Crystal  Symmetry  System  Method  Remark  Result  lab value
Ag$_{3}$In$_{2}$CoO$_{6}$  No. 12  -  LAK  doubtful: it includes the strain energy of another functional's geometry  formation energy per atom -1.3 eV/atom  -
layered perovskite strontium orthotitanate  -  -  GGA-PBEsol  without LO-TO splitting  maximum zone-center phonon frequency (no LO-TO splitting) 557 1/cm  highest zone-centre phonon 578 cm⁻¹ (powder, Raman)
Ti$_{5}$SiN$_{8}$  No. 216  -  GGA-PBEsol  -  theoretical energy gap 0.4 eV  -
Sn$_{5}$Cd$_{3}$O$_{8}$  No. 8  -  rVV10  -  theoretical density 5.976 g/cm3; mean nearest-neighbor separation 2.152 Å; a 23.51 Å; b 4.007 Å; lattice parameter c 6.269 Å; angle β between the conventional lattice vectors a and c 94.82 °  -
CdZnSn$_{4}$O$_{10}$  No. 38  +1% (010) biaxial strain  HSE06@PBE  -  theoretical energy gap 2.3 eV  -
HgFI  P-4m2  -  SevenNet-l3i5+D3(BJ) (machine-learned potential)  -  atomic volume 28 Å³ per atom  -
InGaTe$_{2}$  No. 166  -  PW91  -  average DOS within approximately ±0.2 eV of the Fermi level 0.453 states/eV per atom; mean carrier speed at the Fermi energy 8.465 10⁵ m/s  -
HgZrO$_{2}$Se  No. 123  -  GGA-PBEsol  -  average DOS within approximately ±0.2 eV of the Fermi level 0.303 states/eV per atom  -
In$_{2}$HfZrSi$_{2}$  No. 164  under 8 GPa  LDA  -  average DOS within approximately ±0.2 eV of the Fermi level 0.663 states/eV per atom  -
HfNbC2  Imma  -  GGA-PBE  -  atomic volume 12 Å³ per atom  -
Ag2CuSn  Pmn21  -0.5% biaxial strain in the (001) plane  GGA-PBEsol  -  atomic volume 17 Å³ per atom  -
Ga$_{5}$AlN$_{6}$  No. 8  -1.2% (001) biaxial strain  GGA-PBEsol  -  atomic volume 11 Å³ per atom  -